Computed values

DFT (r2SCAN) gives MnNiZn in Cmcm a mean atomic volume of 13 Å³ per atom.

DFT-PBEsol gives Os2TaGa in Fm-3m a mean atomic volume of 15 Å³ per atom.

Boltzmann equation in r²SCAN+rVV10 predicts that SnAs in C2/m (temperature: 300) has an orientation-averaged phonon thermal conductivity at 300 K from r²SCAN Boltzmann transport calculations of 8.46 W m⁻¹ K⁻¹, a κ_lat along the lowest-conductivity axis (T = 300 K, BTE, r²SCAN) of 2.03 W m⁻¹ K⁻¹, a r2SCAN Boltzmann-transport lattice thermal conductivity anisotropy (highest/lowest direction) at 300 K of 7.93, a ⟨Γ/ω⟩ (phonon BTE, r2SCAN, 300 K) of 0.50 % and an off-diagonal fraction κOD/κL at 300 K (BTE, r2SCAN) of 1.00 %.

DFT (r2SCAN) predicts that BaGa(BO3)F2 in P63/m has a calculated VBM–CBM gap of 6.0 eV.

DFT (r2SCAN) gives A15 Nb3Si in Pm-3n a ΔHf of -0.4 eV atom⁻¹.

r²SCAN, with independent particles gives Nb4Ni8Zn3Al in Pm-3m an imaginary refractive index k of the film at 365 nm of 3.51 and a film refractive index at 365 nm of 3.49.

DFT (r2SCAN) predicts that Mn2Fe3Ni3 in R-3m has a largest local moment of 3.67 Bohr magnetons, a saturation magnetization of 2.29 T, a magnitude of the spin polarisation of the Fermi-level density of states of 61 % and an energy of the lowest non-ferromagnetic order relative to the ferromagnetic state of 44 meV per magnetic atom.

Boltzmann equation in r²SCAN gives TmHO in P2_1/c an off-diagonal fraction κOD/κL at 300 K (BTE, r2SCAN) of 1.09 %, a r2SCAN Boltzmann-transport lattice thermal conductivity anisotropy (highest/lowest direction) at 300 K of 2.09, a lattice thermal conductivity along the least conductive direction at 300 K (r2SCAN) of 14.1 W m⁻¹ K⁻¹, a ⟨Γ/ω⟩ (phonon BTE, r2SCAN, 300 K) of 1.06 % and an orientation-averaged phonon thermal conductivity at 300 K from r²SCAN Boltzmann transport calculations of 22.89 W m⁻¹ K⁻¹.

r²SCAN+rVV10 predicts that AgMgAuSiTe4 in I-4 has a G of 15 GPa and a Young's modulus of 41 GPa.

DFT-PBEsol predicts that HfPd2Ag3 in P4/mmm has a B0 of 150 GPa.

DFT (r2SCAN) gives SmNiC2 in Amm2 a mean atomic volume of 13 Å³ per atom.

Boltzmann equation in r²SCAN, with Cd's mass set to 173 predicts that Mg2HgCdS4 in I-42m (temperature: 300, mass of: Cd, mass: 173.0) has an off-diagonal share of the phonon thermal conductivity at 300 K from r2SCAN Boltzmann transport with one atomic species assigned a different mass of 3.09 %, a 4-phonon to total scattering rate ratio τ_4ph⁻¹/τ_tot⁻¹ for heat-carrying modes with one element's mass rescaled (phonon BTE, r2SCAN, 300 K) of 22.1 %, a phonon MFP at 50% κL accumulation at 300 K from the r2SCAN BTE with the atomic mass of one element modified of 17.2 nm, an a-axis lattice thermal conductivity κ_lat at 300 K with mass substitution on one element (r2SCAN, phonon BTE) of 4.82 W m⁻¹ K⁻¹, a r2SCAN lattice thermal conductivity κ_lat in the b direction at 300 K from the Boltzmann transport equation with one element's mass altered of 4.82 W m⁻¹ K⁻¹ and a r²SCAN Boltzmann transport lattice thermal conductivity κ_lat along c at 300 K with an artificial mass for one element of 2.11 W m⁻¹ K⁻¹.

QSGW with the vertex gives Tl2SrTe2 in R-3m an Eg (QSGW with vertex corrections) of 1.91 eV and a minimum direct band gap from QSGW with vertex corrections of 2.34 eV.

phonons alone in r²SCAN, at 300 K gives LiNiBeSi in F-43m an electron λ_mfp (300 K, r2SCAN) of 11.8 nm.

Boltzmann equation in PET-MAD, on a structure that the potential relaxed and DFT didn't predicts that KGaSnSi4P2 in P3m1 (temperature: 300) has a Tr(κL)/3 at 300 K (BTE, ML interatomic potential) of 12.15 W m⁻¹ K⁻¹, a MLIP-BTE lattice thermal conductivity κL in the best-conducting direction at 300 K of 17.11 W m⁻¹ K⁻¹, a κL along the lowest-κ direction at 300 K (MLIP, BTE) of 2.22 W m⁻¹ K⁻¹, a κph anisotropy ratio (max/min, 300 K, MLFF + BTE) of 7.70, an orientation-averaged phonon thermal conductivity at 300 K excluding phonon-isotope scattering (BTE with MLIP force constants) of 13.00 W m⁻¹ K⁻¹ and an average phonon linewidth-to-frequency ratio at 300 K from the Boltzmann transport equation with a machine-learned interatomic potential of 0.66 %.

r²SCAN+U predicts that Na5NiO4 in Pbca has a B0 of 59 GPa.

DFT (r2SCAN) gives Ta3BC2 in P-3m1 a magnetic moment per atom of 0.0 Bohr magnetons per atom.

DFT (r2SCAN) gives Lu3HfCu4Sn4 in P-43m a ρph(300 K) along the best-conducting direction (r2SCAN) of 19.84 μΩ cm, a ρ_max/ρ_min over crystal directions in r2SCAN of 1.00, a phonon-limited resistivity at 77 K from the Ziman formula (r2SCAN) of 3.47 μΩ cm, a temperature coefficient of resistivity (TCR) due to electron-phonon scattering at 300 K, calculated with r2SCAN of 0.354 % per K, a Drude relaxation time at 300 K (r2SCAN) of 24.6 fs and an unscreened plasma frequency ωp from the r²SCAN functional of 3.17 eV.

Boltzmann equation in PET-MAD, on a structure that the potential relaxed and DFT didn't predicts that Zn2SnGeN4 in P-4m2 (temperature: 300, grain: 20) has an average lattice thermal conductivity at 300 K for a grain size of 20 nm (BTE, machine-learning potential) of 9.58 W m⁻¹ K⁻¹.

r²SCAN+D4 gives MoP in P-6m2 a ΔHf of -0.7 eV atom⁻¹.

Experiment gives ZnGeAs2 (I-42d) a volume of 22.40 Å³/atom (diffraction). hybrid DFT (HSE06) gives ZnGeAs2 in P-42c a mean atomic volume of 23 Å³ per atom.

Experiment gives PbTe (rock salt, Fm-3m) a band gap of 0.19 eV (4 K, earlier experiment). hybrid DFT (HSE06) predicts that PbTe in P6_3/mmc has a calculated VBM–CBM gap of 0.9 eV.

DFT (r2SCAN) gives Th6Ni5Bi8 in I-4 a ΔHf of -0.7 eV atom⁻¹.

hybrid DFT (HSE06) gives CdZnS2 in P-4m2 a lattice thermal conductivity along the most conductive direction at 300 K from the Boltzmann transport equation with HSE06 of 16.03 W m⁻¹ K⁻¹.